First-principles data

| compound | symmetry | system | theory | volume [Å³/atom] | experiment |
|---|---|---|---|---|---|
| zinc blende CdSe | F-43m | -3% uniaxial deformation along [111] | r2SCAN | 28.6 | unstrained CdSe (P63mc): volume = 28.05 Å³/atom (diffraction) |
| triclinic YBrCl2 | P1 | - | BEEF-vdW | 34.4 | - |
| trigonal B4N2PAs | P3m1 | under 12 GPa | rSCAN | 8.8 | - |
| orthorhombic Cu2CdGeS2Se2 | Fmm2 | - | HISS | 21.4 | - |